Computed values

- PdSiTe (Pca21, orthorhombic), +1% biaxial strain in the (100) plane: DFT-r2SCAN strain-induced change in total energy 2.625 meV per atom, average of the two in-plane principal stresses (tension taken as positive) 1.982 GPa
- Lu2S2Te (Immm, orthorhombic): v2-sregTM direction-averaged hole mass mh (harmonic mean) 0.334 m0
- Ba2Ga3Al4Ge (P-4m2, tetragonal), +3% biaxial strain in the (001) plane: DFT-PBEsol D(E) averaged from about 0.2 eV below to about 0.2 eV above EF 0.280 states/eV per atom, average of the two in-plane principal stresses (tension taken as positive) 2.751 GPa
- CdHg3S4 (Pmm2, orthorhombic): DFT-HSE06 computed band gap 0.80 eV
- C15 PuNi2 (Fd-3m, cubic): optB86b-vdW+SOC highest spin moment of any atom 4.341 μ_B, magnitude of the largest atomic orbital magnetic moment 2.287 μ_B
- ScNi2InN (P4/mmm, tetragonal): PET-OMat-S (machine-learned potential) B0 134 GPa
- Ir2Si (I4/mmm), on the lattice of Pt2Si: DFT-PBEsol B0 223 GPa
- Pt (Fm-3m), -3.6% uniaxial strain along [001]: PET-MAD-S 1.6 (machine-learned potential) strain-induced change in total energy 2.575 meV per atom, uniaxial tensile stress (negative in compression) -1.449 GPa
- Mn2GeIn (P4/mmm, tetragonal): DFT-HSE06 (remark: doubtful: it includes the strain energy of another functional's geometry) formation energy from the elements 0.42 eV/atom
- Nb8Co (I4/mmm, tetragonal): DFT-r2SCAN atomic volume 17.1 Å3/atom
- Hf3V4N7 (C2/m, monoclinic): HISS atomic volume 10.1 Å3/atom
- HfZr2S3Te3 (Cm): r2SCAN+D3(BJ) D(E) averaged from about 0.2 eV below to about 0.2 eV above EF 0.152 states/eV per atom
- Co5Cu4 (I4/mmm, tetragonal): WC D(E) averaged from about 0.2 eV below to about 0.2 eV above EF 1.086 states/eV per atom, spin polarisation in the vicinity of the Fermi level -71.03 %, highest spin moment of any atom 1.703 μ_B
- CaOsPtSi2 (I-4m2, tetragonal): SevenNet-l3i5 (machine-learned potential) formation energy from the elements -0.72 eV/atom
- FeAl2B2 (P4/mbm, tetragonal): DFT-PBEsol B0 207 GPa
- SnSe (Imm2): rev-vdW-DF2 density 6.009 g/cm^3, ⟨dNN⟩ 2.997 angstrom, lattice constant a 4.251 angstrom, unit cell dimension c 4.253 angstrom, mean Se-site bond distance (CN = 3) 3.003 angstrom; vs observed: SnSe (Pnma): density = 6.179 g/cm³
- Au5Zn4Pb (P4/mmm, tetragonal): WC (remark: doubtful: it includes the strain energy of another functional's geometry) formation energy from the elements -0.16 eV/atom
- Au6In2Ge (C2/m): DFT-PBEsol density 14.88 g/cm^3, ⟨dNN⟩ 2.831 angstrom, lattice constant a 4.934 angstrom, unit-cell parameter b 15.68 angstrom, unit cell dimension c 4.912 angstrom, lattice parameter β (conventional cell) 119.4 degrees
- TiSnPtTe6 (Cm, monoclinic): DFT-PBEsol (remark: doubtful: it relaxed to a cell whose proportions differ from the given one's by over 8%) formation energy from the elements -0.35 eV/atom
- WCo4Ga3 (P4/mmm): WC formation energy from the elements -0.21 eV/atom
- Ag2S3 (Immm, orthorhombic): DFT-PBEsol atomic volume 18.5 Å3/atom
- K2CaPbI6 (Fm-3m, cubic): MS-B86bl (remark: doubtful) direction-averaged hole mass mh (harmonic mean) 1.174 m0
- Co3Pd8 (C2/m): DFT-r2SCAN net magnetization 0.81 μB/atom
- AgSbTe2 (silver antimony telluride) (Amm2, orthorhombic): DFT-r2SCAN atomic volume 27.9 Å3/atom; vs observed: AgSbTe2 (P4/mmm): volume = 27.91 Å³/atom (293 K, diffraction)